BaRh2Zn3 in P6/mmm; PBEsol (remark: without LO-TO splitting); maximum zone-center phonon frequency (no LO-TO splitting): 238 cm^-1
Ti2Mo in I4/mmm; r2SCAN; minimum optical phonon frequency ω_min at the Γ point (imaginary modes negative): 142.8 cm^-1
alpha-Zr in P63/mmc; r2SCAN; mean atomic volume: 24 Å³/atom [measured: volume = 23.28 Å³/atom (diffraction)]
Co3Si in P63/mmc, +2.4% uniaxial strain along [0001]; LDA; minimum optical phonon frequency ω_min at the Γ point (imaginary modes negative): 46.62 cm^-1